MnFeB8 (P2/m, No. 10) by DFT (r2SCAN) → electronic density of states near the Fermi level (within about 0.4 eV) 0.206 states/eV per atom, electron spin polarization in an energy window around E_F -10.69 %, polycrystalline shear modulus in the Voigt-Reuss-Hill approximation 238.0 GPa, modulus of elasticity (Hill average) 557.6 GPa, maximum local spin moment 0.686 Bohr magnetons, mixing enthalpy with respect to Pnnm MnB4 and Pnnm FeB4 -3.058 meV/atom
CoPO4 (Pnma), Mg substituting for Co, 1 in 8 by DFT-PBEsol (remark: not the ground state) → ΔE_sub -4.3 eV
Hf2FePtSb2 (I-42d, No. 122), Hf_Fe (q = 0), 24-atom simulation cell by DFT (r2SCAN) (remark: doubtful: the moment doesn't fit the electron count, so bands are partly filled on this k-mesh) → net magnetic moment of the simulation cell (spin only) 3.82 Bohr magnetons, maximum local spin moment 0.872 Bohr magnetons
Nb2CN (P3m1, No. 156), H_i (q = 0), 32-atom simulation cell by mBEEF → electronic density of states near the Fermi level (within about 0.4 eV) 0.351 states/eV per atom
BaAu2Ga2 (I4/mmm, No. 139), Ga_Au (q = 0), 25-atom simulation cell by DFT-PBEsol → electronic density of states near the Fermi level (within about 0.4 eV) 0.498 states/eV per atom
BiSF (P63mc, No. 186), V_F (q = 0), 24-atom simulation cell by DFT (r2SCAN) (remark: doubtful: the moment doesn't fit the electron count, so bands are partly filled on this k-mesh) → net magnetic moment of the simulation cell (spin only) 0.889 Bohr magnetons, maximum local spin moment 0.206 Bohr magnetons
gamma-Ni (111), 8.0 Å thin film by DFT-PBEsol → work function 5.2 eV [expt.: work function 5.35 eV (fcc, (111) face)]
CoNiSn4 (11-20) (R-3m, No. 166), 6.5 Å thin film by PET-OMat-S (machine-learned potential) → surface energy γ 0.7 J/m²